Computed values

compound  symmetry  case  method  bulk modulus [GPa]  measured
monoclinic NaMo₃O₆  #11  -  r2SCAN+rVV10  88  -
Gd2ZrPt2  R-3  -  r²SCAN  91  -
triclinic PtRhF₆  #2  -  r²SCAN  56  -
ThScSi  I4/mmm  -  r²SCAN  85  -
tetragonal Ti₅Be₂B₄  #115  -  r²SCAN  172  -
Na2Au  I4/mcm  -  r²SCAN  27  -
tetragonal LiIrPtGa₄  #123  -  r²SCAN  136  -
Cu3Ti-type Cu₃Sn  -  -  r²SCAN  124  bulk modulus 113.8 GPa (ultrasonic pulse-echo)
cubic ScRhBi  #216  -  r²SCAN  109  -
rhombohedral BaMn(BO₃)₂  #148  -  r2SCAN+rVV10  120  -
tetragonal CdThV₂O₈  #119  -  r2SCAN+rVV10  137  -
half-Heusler GdNiBi  -  -  r²SCAN  85  -
rhombohedral CoAl₃O₆  #148  -  r2SCAN+U  259  -
HfNi3Au2  Cc  no spin  r²SCAN  196  -
AgAuIn6Bi2  P4mm  -  r²SCAN  37  -
Heusler Pd₂ZrIn  -  -  GGA-PBE  139  -
orthorhombic RhAsS  #29  -  r²SCAN  155  -
cubic V₄Ru₃Ge  #229  -  r²SCAN  215  -
tetragonal EuBi₂O₄I  #123  -  r²SCAN  70  -
hexagonal Lu₂Cd  #194  -  r²SCAN  61  -
monoclinic K₃Ag₂AuBi₂  #12  -  r2SCAN+rVV10  23  -
hexagonal HfAuGa  #187  -  r²SCAN  149  -
monoclinic LiVO₃  #12  -  r2SCAN+rVV10  44  -
CaPt  Pm-3m  -  r²SCAN  80  -
Sc4Ir7As6  Im-3m  -  r²SCAN  187  -
trigonal KB₂O₃F  #147  -  r²SCAN  53  -
hexagonal GdZr₂B₆  #194  -  r²SCAN  212  -
CsGa27Ge25Te26  R3  -  r2SCAN+rVV10  15  -
tetragonal Ti₂ON  #123  -  GGA-PBE  251  -
tetragonal YBi₂O₄I  #123  -  r2SCAN+rVV10  77  -
orthorhombic Y₂Se₃  #62  no spin  r²SCAN  71  -
LiMnP  P4/nmm  -  r2SCAN+rVV10  55  -